DFT results

- Mg$_2$Pt$_9$Ir [P4/mmm]: optB86b-vdW volume 15.2 Å³ per atom
- calcium carbonate [R32]: r²SCAN calculated smallest direct gap 6.118 eV
- Ag$_2$P$_2$S$_7$ [C2/m]: HSE06 calculated band gap 0.00 eV
- LaPtGa$_5$ [P4/mmm]: PET-OMat-S (machine-learned potential) (remark: without LO-TO splitting) top optical phonon 197 cm⁻¹
- VWMnGe [F$\bar{4}$3m]: PBEsol+SOC (remark: not the ground state; doubtful) density of states within about 0.2 eV of the Fermi level 0.829 states/eV per atom
- Ge$_3$Si$_3$N$_8$ [R3], +1.5% (0001) biaxial strain, out-of-plane dimension fixed: DD-r2SCANH calculated smallest direct gap 4.828 eV
- MgZrHg [P4/nmm]: r²SCAN density of states within about 0.2 eV of the Fermi level 0.558 states/eV per atom
- Ti$_5$C$_4$N [Immm]: r²SCAN longest distance from N to its first shell of neighbours 2.169 Å
- AlSr$_2$NbO$_6$ [I4/mmm], P4/mmm ordered phase, 100% dissimilar pairs: GGA-PBEsol volume 11.7 Å³ per atom
- Sr2MnWO6 [P21/c], +2.4% biaxial strain in the (100) plane, other dimensions held: PBEsol0 (remark: not the ground state) calculated band gap 3.59 eV
- RuNiPtAl [F$\bar{4}$3m]: PET-OMat-S (machine-learned potential) (remark: without LO-TO splitting) top optical phonon 251 cm⁻¹
- In$_5$AlN$_4$P$_2$ [P3m1]: PET-OMAD-S (machine-learned potential) energy of formation -0.08 eV per atom
- vanadyl phosphate [P4/nmm], starting from the P4/n structure: GGA-PBEsol shear modulus (Hill average) 33.12 GPa, Young's modulus (Hill average) 81.77 GPa, elastic constant C11 256.7 GPa, elastic constant C12 86.53 GPa, elastic constant C13 15.91 GPa
- SrP [P6$_3$/mmc], wurtzite input cell: GGA-PBEsol energy of formation -0.44 eV per atom
- SC16 gallium arsenide, ε_[111] = -4.5%, uniaxial: rSCAN energy relative to the unstrained cell 17.33 meV/atom, uniaxial stress, positive in tension -5.826 GPa
- GaAlP$_2$ [P3m1]: LDA (remark: doubtful) mean electron mass 0.18 electron masses
- Cd$_2$SnS$_3$ [C2/m], atomic ordering with Immm symmetry: r²SCAN volume 21.7 Å³ per atom
- K7Li5Sb4O16 [P2]: r2SCANh calculated smallest direct gap 3.926 eV
- SrLaAgSe$_3$ [C2/m], biaxial ε$_∥$ = -0.75%, (010) plane: GGA-PBEsol energy relative to the unstrained cell 0.782 meV/atom, mean in-plane stress, positive in tension -0.606 GPa
- SrGeOSe2 [P212121]: r²SCAN mean electron mass 0.36 electron masses
- Zr$_5$TaSi$_4$ [P4/m]: optB88-vdW density of states within about 0.2 eV of the Fermi level 0.639 states/eV per atom
- C24H28N2O4 [C2/c]: rVV10 volume 9.0 Å³ per atom [experiment: volume = 9.47 Å³/atom (173 K, diffraction)]
- C$_6$H$_8$As$_2$O$_4$S [P2$_1$/m]: rev-vdW-DF2 mean electron mass 2.99 electron masses
- Sn5C4Si [Cm]: optB88-vdW volume 19.1 Å³ per atom
- Al$_6$Sn$_5$ [R$\bar{3}$c]: GGA-PBEsol bulk modulus 55 GPa
- SrPtCl$_6$ [R$\bar{3}$m]: LDA (remark: doubtful) mean electron mass 0.39 electron masses
- PbBi2O6 [P-31m]: WC calculated smallest direct gap 0.986 eV
- BaPdSe2O6 [C2/c]: HSE06 calculated band gap 3.42 eV [experiment: band gap = 2.15 eV (powder, diffuse reflectance absorption edge)]
- Zr$_2$NbReS$_8$ [Imm2], ε_[001] = -1.5%, uniaxial: r2SCAN+D3(BJ) density of states within about 0.4 eV of the Fermi level 0.285 states/eV per atom, energy relative to the unstrained cell 1.976 meV/atom, uniaxial stress, positive in tension -2.109 GPa
- Bi$_2$S$_2$Se [Immm]: r²SCAN hole mass (harmonic mean over directions) 0.257 m_e
- Ta$_3$Fe$_2$Cu [P4/mmm]: MACE-MPA-0 (machine-learned potential) shear modulus (Hill average) 35.57 GPa, Young's modulus (Hill average) 99.82 GPa, elastic constant C11 236.5 GPa, elastic constant C12 172.7 GPa, elastic constant C13 169.2 GPa, elastic constant C33 161.7 GPa
- Nb$_2$BiS$_6$ [C2/m]: r²SCAN energy of formation -0.80 eV per atom